NdAuIn (P-62m): theory against experiment

Volume
- calculated, PBEsol: 23.57 Å³/atom
- calculated, r2SCAN: 24.31 Å³/atom
- expt.: 23.64 Å³/atom (diffraction)